Simulation summary

Lu$_{2}$PtO$_{2}$ (space group No. 139) by TASK (remark: doubtful) → density of states within about 0.2 eV of the Fermi level 0.005 states/eV per atom
Y$_{3}$InN (space group No. 221), +2.25% equibiaxial strain in (001) by HSE06 (remark: without LO-TO splitting) → highest zone-center phonon frequency 424 cm⁻¹
Zr$_{2}$N$_{2}$O (space group No. 139) by r2SCAN → elastic constant C33 275.8 GPa, elastic constant C44 18.42 GPa, Poisson's ratio (Hill average) 0.382, longitudinal speed of sound in a polycrystal 7.077 km/s, transverse speed of sound in a polycrystal 3.095 km/s, elastic Debye temperature 398.3 K
ZnFeP$_{2}$O$_{7}$ (space group No. 1) by HSE06 → largest spin moment on one atom 3.514 μB
3R-MoSe2 (space group R3m) by r²SCAN+D3(BJ) → volume 20 Å³ per atom
Al$_{5}$As$_{3}$Se$_{3}$ (space group No. 25) by r2SCAN → hole mass (harmonic mean over directions) 0.981 m_e
HgSnAs$_{2}$ (space group No. 122) by HSE06 → lowest optical phonon at the zone centre (negative if imaginary) 27.30 cm⁻¹
NaLi$_{3}$Sr$_{2}$S$_{4}$ (space group No. 8) by LDA → calculated band gap 3.1 eV
InAl3P2Sb2 (space group Cm) by HSE06 → formation energy -0.4 eV per atom
ZnHfN$_{2}$ (space group No. 122), biaxially strained by +2.4% in the (001) plane, cell otherwise fixed by HSE06 → calculated smallest direct gap 3.901 eV
CoIr$_{7}$ (space group No. 225) by r2SCAN → density 20.91 g/cm³, mean distance to the nearest neighbour 2.702 Å, lattice constant a 7.641 Å, mean distance from the Co site to its 12 nearest neighbours 2.702 Å
W$_{3}$VN$_{4}$ (space group No. 6) by r²SCAN+SOC → volume 11 Å³ per atom
TaRh$_{2}$Al (space group No. 225) by BEEF-vdW → density of states within about 0.2 eV of the Fermi level 1.089 states/eV per atom, mean Fermi velocity 2.436 10⁵ m/s
KAgC$_{2}$ (space group No. 123) by rMS-RPBEl → calculated band gap 2.7 eV
ZnAl2S4 (space group R-3m) by r²SCAN+D3(BJ) → lowest optical phonon at the zone centre (negative if imaginary) 56.67 cm⁻¹
KLiSeO$_{4}$ (space group No. 216) by MN15-L (remark: doubtful) → hole mass (harmonic mean over directions) 2.286 m_e
VAsP (space group No. 12), constrained to the NbAsP lattice by r2SCAN → mean distance to the nearest neighbour 2.544 Å, mean distance from the V site to its 9 nearest neighbours 2.654 Å
monoclinic Ga$_{2}$O$_{3}$, -3% equibiaxial strain in (001) by GFN1-xTB (tight binding) → energy relative to the unstrained cell 16.34 meV/atom, mean in-plane stress, positive in tension -8.063 GPa
CaAgSb (space group No. 216) by WC → volume 25 Å³ per atom [experiment: CaAgSb (Pnma): volume = 24.75 Å³/atom (diffraction)]
ScNiF$_{6}$ (space group No. 148) by r2SCAN → volume 13 Å³ per atom
V2TiMoSi4 (space group Pm) by r2SCAN → density 5.430 g/cm³, mean distance to the nearest neighbour 2.441 Å, lattice constant a 4.813 Å, lattice constant b 3.723 Å, lattice constant c 6.111 Å, β of the conventional cell 90.53 °
CaMgRh2N2 (space group Fmmm) by HSE06 → formation energy -0.4 eV per atom
ZrHfRu$_{2}$ (space group No. 123) by TM → density of states within about 0.2 eV of the Fermi level 0.230 states/eV per atom, mean Fermi velocity 5.752 10⁵ m/s
MgLa$_{3}$N (space group No. 221) by PBEsol → density of states within about 0.2 eV of the Fermi level 0.886 states/eV per atom, shear modulus (Hill average) 36.38 GPa, Young's modulus (Hill average) 91.15 GPa, elastic constant C11 117.7 GPa, elastic constant C12 33.29 GPa, elastic constant C44 32.94 GPa